First-principles data

## Cr3 Ni3 V1 (P-6m2, #187)
DFT (r2SCAN) results
V/N: 11.5 Å3/atom

## Be1 Rb1 Sb1 (P6₃/mmc, #194)
r²SCAN+rVV10 results
V/N: 29.3 Å3/atom

## CuMn(CO3)2 (P2/c)
r²SCAN+U results
calculated bandgap energy: 1.47 eV

## Nd1 Te3 Ti1 (Cmcm, #63)
r²SCAN+rVV10 results
V/N: 28.7 Å3/atom

## CrF3 (P21/c)
r²SCAN+U results
calculated bandgap energy: 3.48 eV

## F1 O2 P1 (P2₁, #4)
r²SCAN+rVV10 results
formation enthalpy: -2.36 eV atom⁻¹

## Cr2 Lu1 Mo5 O12 (R3, #146)
r²SCAN+U results
modulus of rigidity (G): 73 GPa
Young modulus: 196 GPa

## Ba1 I8 Rb6 (Fm-3m, #225)
DFT (r2SCAN) results
magnetization M: 0.00 μ_B/atom

## Cr1 Te4 V1 (P2₁/c, #14)
r²SCAN+rVV10 results
formation enthalpy: -0.44 eV atom⁻¹

## F1 Mn2 N1 (Pna2₁, #33)
DFT (r2SCAN) results
magnetization M: 0.00 μ_B/atom

## Ba1 Be5 P4 (P-1, #2)
hybrid DFT (HSE06) results
calculated direct gap E_g^dir: 1.59 eV

## La12Cu5AlSi3Te3S25 (P1)
hybrid DFT (HSE06) results
calculated direct gap E_g^dir: 2.36 eV
calculated SOC-corrected band gap: 2.13 eV

## Hf3TaFe8 (P3m1), (0001) surface
DFT (r2SCAN) results
E_surf: 2.67 J/m2

## LaRu2As2 (I4/mmm)
DFT (r2SCAN) results
modulus of rigidity (G): 56 GPa
Young modulus: 144 GPa

## Ag1 Cu1 O4 P1 (P-1, #2)
r²SCAN+rVV10 results
V/N: 12.3 Å3/atom
expt.: Ag1 Cu1 O4 P1 (P21/c): volume 11.65 Å³/atom (293 K, diffraction)

## Cr1 O6 Ru1 Sr2 (P6₃mc, #186)
DFT (r2SCAN) results
formation enthalpy: -2.40 eV atom⁻¹

## MnV2O4 (I41/amd)
DFT (r2SCAN) results
V/N: 10.9 Å3/atom
expt.: MnV2O4 (Fd-3m): volume 11.04 Å³/atom (diffraction)

## Al3 Cd1 Sb5 (P-4, #81)
r²SCAN+rVV10 results
calculated direct gap E_g^dir: 0.99 eV

## S5 Sc2 Ta1 (P-1, #2)
r²SCAN+rVV10 results
V/N: 21.0 Å3/atom

## Sc3 Se4 (Cmmm, #65)
DFT (r2SCAN) results
formation enthalpy: -1.96 eV atom⁻¹

## Ag1 Au1 Ru2 Se5 (R3m, #160)
r²SCAN+rVV10 results
formation enthalpy: -0.10 eV atom⁻¹

## CsRuO4(O2)Cl (P21)
DFT (r2SCAN) results
magnetization M: 0.00 μ_B/atom

## Ba2 Ir1 Mg1 O6 (R-3m, #166)
DFT (r2SCAN) results
stabilisation energy of spiral magnetic order with respect to the lowest-energy collinear order: 1.5 meV per magnetic atom
twist rate of the spin spiral: 244 ° per nm
pitch length of the magnetic spiral: 15 Å
canting angle from collinear alignment of the spin spiral's closest spins that rotate relative to each other: 70 °

## As2 Ni1 S4 (R-3m, #166)
r²SCAN+rVV10 results
calculated density: 4.34 g cm⁻³
signed distance to the hull of all other phases (positive above): 97 meV per atom
E_coh per atom: 3.53 eV atom⁻¹